Calculated properties

## TiRhPdCu (Pmmm)
rev-vdW-DF2 results
remark: doubtful: it includes the strain energy of another functional's geometry
ΔHf: -0.56 eV/atom

## Ti₂VCN₂ (Imm2, #44)
PET-OMAD-S (machine-learned potential) results
ΔHf: -1.44 eV/atom

## RuCuZnSn (F-43m)
HSE06 results
remark: doubtful: differences from other cells or methods may come from unequal k-meshes, smearings or other settings
compression modulus: 151 GPa

## Sr₂Zn₃Ge (Pmm2, #25)
AM05 results
cell volume per atom: 24.5 Å³/atom

## Mn2Ge (P63/mmc), +1% biaxial strain in the (0001) plane
HSE06 results
remark: doubtful
cell volume per atom: 16.9 Å³/atom

## InGaYP₃ (P6₃mc, #186)
r2SCAN results
ΔHf: -0.63 eV/atom

## AsTeBr (P63mc)
rev-vdW-DF2 results
cell volume per atom: 28.9 Å³/atom

## Ga5As4Sb (I-4m2)
PBEsol results
compression modulus: 65 GPa

## CsSnFBr2 (P21/m), at 3 GPa
r2SCAN results
remark: without LO-TO splitting
highest phonon wavenumber at q = 0 (without LO–TO splitting): 449 1/cm

## CsMgBeBr5 (P1), on the lattice of CsMgBeCl5
PBEsol results
lowest optical-branch frequency at the BZ center (negative for an imaginary mode): 41.53 1/cm

## Ta2CoAl3 (R-3m), at 7.5 GPa
r2SCAN results
cell volume per atom: 14.0 Å³/atom

## Y2ScCu3O6 (C2/m)
HSE06 results
calculated energy gap: 3.77 eV

## Sc2GeSb2Te7 (P-3m1), +2% biaxial strain in the (0001) plane, other dimensions held
rVV10 results
remark: without LO-TO splitting
highest phonon wavenumber at q = 0 (without LO–TO splitting): 209 1/cm

## orthorhombic Ga₂Se₃
r2SCAN results
isotropic shear modulus μ (Hill approximation): 21.73 GPa
Hill Young's modulus EH: 53.59 GPa
Poisson's ratio (Voigt–Reuss–Hill average): 0.233
polycrystalline longitudinal sound velocity: 3.554 km/s
isotropic aggregate VS: 2.096 km/s
measured: Ga2Se3 (F-43m): Young's modulus 60.5 GPa (Berkovich nanoindentation)

## 211 MAX phase Ta₂AlC, +2.4% biaxial strain in the (10-10) plane, other dimensions held
PET-OMAD-S (machine-learned potential) results
lowest optical-branch frequency at the BZ center (negative for an imaginary mode): 53.17 1/cm

## Ti₂LiSn (Cmmm, #65)
r2SCAN results
cell volume per atom: 17.4 Å³/atom

## Nb2MoAl9 (Fmmm)
PET-OMat-S (machine-learned potential) results
compression modulus: 130 GPa

## CuInTeS (Cc, #9)
LDA results
ΔHf: -0.40 eV/atom

## Zr2Zn2GaAl (P-6m2)
PET-OMAD-S (machine-learned potential) results
C44: 88.48 GPa
Poisson's ratio (Voigt–Reuss–Hill average): 0.218
polycrystalline longitudinal sound velocity: 5.613 km/s
isotropic aggregate VS: 3.371 km/s
elastic-constant Debye temperature TD: 432.6 K

## La2NiRhGe6 (Amm2)
PBEsol results
cell volume per atom: 18.9 Å³/atom

## MnRh₂Al₃ (P4/mmm, #123)
PBEsol+DMFT results
highest long-lived on-site d-electron moment in the paramagnetic (PM) phase: 2.410 μB
highest instantaneous on-site magnetic moment of the d electrons: 2.868 μB

## V₃Cu (Pm3̄n, #223)
r2SCAN results
net spin moment: 0.36 Bohr magnetons per atom

## LaAg₂Al₂ (I4/mmm, #139), -0.75% biaxial strain in the (110) plane
PET-MAD-S 1.6 (machine-learned potential) results
remark: doubtful: it relaxed to a cell whose proportions differ from the given one's by over 8%
lowest optical-branch frequency at the BZ center (negative for an imaginary mode): 80.69 1/cm

## ordered Mg₀.₅Zn₀.₅Se₀.₂₅Te₀.₇₅ (Cm, #8)
HSE06 results
calculated Eg^dir: 2.221 eV

## FeAuNi (I4mm, #107)
HSE06 results
calculated energy gap: 0.00 eV

## PtPd₃ (Cmmm, #65)
optPBE-vdW results
remark: without LO-TO splitting
highest phonon wavenumber at q = 0 (without LO–TO splitting): 217 1/cm

## Ta₂NbAsP₂ (Amm2, #38)
PET-OMAD-S (machine-learned potential) results
remark: without LO-TO splitting
highest phonon wavenumber at q = 0 (without LO–TO splitting): 374 1/cm

## ordered BaMg₀.₅Cd₀.₅ZnSe₃ (C2/m, #12)
PET-MAD-S 1.6 (machine-learned potential) results
cell volume per atom: 25.7 Å³/atom

## LaYAuPd (F4̄3m, #216)
HSE06 results
density of electronic states g(E) within roughly 0.2 eV on either side of the Fermi level: 0.617 states/eV per atom
average electron speed at the Fermi level: 5.645 10⁵ m/s

## AgGaCl₄ (I4̄, #82)
PBEsol results
static relative permittivity: 5.3

## KN3 (P4/mmm)
PBEsol results
lowest optical-branch frequency at the BZ center (negative for an imaginary mode): 84.89 1/cm
orientationally averaged electronic relative permittivity εr,∞: 2.480
n_avg (long-wavelength limit, mean over directions): 1.575
optical anisotropy Δn (ne − no): 0.423
measured: KN3 (I4/mcm): electronic permittivity 2.3, size of the birefringence 0.14 (at 589 nm, approximate value)

## PbMg₄Se₅ (Imm2, #44)
HLE17 results
remark: doubtful
hole effective mass (harmonic mean over directions): 3.834 m₀